{"formula": "alpha-Sr2VO4", "sg": "I4/mmm", "xc": "HSE06", "computed band-gap energy [eV]": 0.00, "observed": "Sr2VO4 (I4/mmm): band gap 0.2 eV (film, optical conductivity)"}
{"formula": "ordered GaTe₀.₃₇₅Se₀.₆₂₅", "sg": "Cm", "case": "freestanding sheet, 1-layer", "xc": "r2SCAN+rVV10", "computed band-gap energy [eV]": 1.92}
{"formula": "AgCuHgSiS₄ (100) surface", "sg": "I-4", "case": "film thickness 8.3 Å", "xc": "HSE06", "computed band-gap energy [eV]": 0.58}
{"formula": "PtPdIn (010) surface", "sg": "C2/m", "case": "film thickness 4.1 Å", "xc": "HSE06", "computed band-gap energy [eV]": 0.00}